{"compound": "FrKI2", "space_group": "R-3m", "method": "HSE06+BSE", "BSE refractive index at 589 nm": 1.942}
{"compound": "tetragonal bismuth oxybromide", "space_group": "P4/nmm, no. 129", "method": "HSE06+BSE", "BSE refractive index at 589 nm": 2.738, "experiment": "BiOBr (layered BiOBr, P4/nmm): refractive index = 2.2 (nanostructure, at 1550 nm, in the basal plane, spectral ellipsometry)"}
{"compound": "ordered Sr₀.₂₅Ca₀.₇₅O", "space_group": "Pm3̄m, no. 221", "method": "HSE06+BSE", "BSE refractive index at 589 nm": 1.962}
{"compound": "Sc₃InAl₂N₆", "space_group": "P3̄m1, no. 164", "method": "HSE06+BSE", "BSE refractive index at 589 nm": 2.830}
{"compound": "ordered Ga₀.₂Al₀.₈N", "space_group": "I4/m, no. 87", "system": "at p = 16 GPa", "method": "HSE06+BSE", "BSE refractive index at 589 nm": 2.292}
{"compound": "β-silicon nitride", "system": "+1.12% shear, axes [0001] and [112̄0]", "method": "HSE06+BSE", "BSE refractive index at 589 nm": 2.145, "experiment": "unstrained Si3N4 (β, P63/m): refractive index = 2.04 (single crystal, at 589 nm, along c, immersion)"}
{"compound": "lead bromide", "space_group": "P4₂/mnm, no. 136", "method": "HSE06+BSE", "BSE refractive index at 589 nm": 2.643, "experiment": "PbBr2 (Pnma): refractive index = 2.53 (white light)"}
{"compound": "GaSbO₃", "space_group": "R3m, no. 160", "method": "HSE06+BSE", "BSE refractive index at 589 nm": 2.305}
{"compound": "ordered MgS₀.₅Se₀.₅", "space_group": "P3m1, no. 156", "method": "HSE06+BSE", "BSE refractive index at 589 nm": 2.321}
{"compound": "ordered CaS₀.₅Se₀.₅", "space_group": "R3̄m, no. 166", "method": "HSE06+BSE", "BSE refractive index at 589 nm": 2.490}
{"compound": "zincblende magnesium selenide", "method": "HSE06+BSE", "BSE refractive index at 589 nm": 2.448, "experiment": "MgSe (halite type, Fm-3m): refractive index = 2.48 (at 589 nm)"}
{"compound": "SrCa₂Te₃", "space_group": "P3̄m1, no. 164", "method": "HSE06+BSE", "BSE refractive index at 589 nm": 2.828}